DFT results

Compound & Symmetry & Theory & Average volume per atom [Å³/atom] & measured \\
\hline
Br$_3$Ru & No. 59 & r2SCAN+rVV10 & 26.5 & volume 26.69 Å³/atom (298 K, diffraction) \\
CCuFO$_2$ & No. 121 & r2SCAN+D4 & 13.8 & - \\
I$_2$TeTh$_2$ & No. 166 & optB86b-vdW & 33.5 & - \\
Fe$_2$O$_3$ & No. 12 & HSE06+D3 & 10.8 & Fe2O3 (R-3c): volume 10.06 Å³/atom (diffraction) \\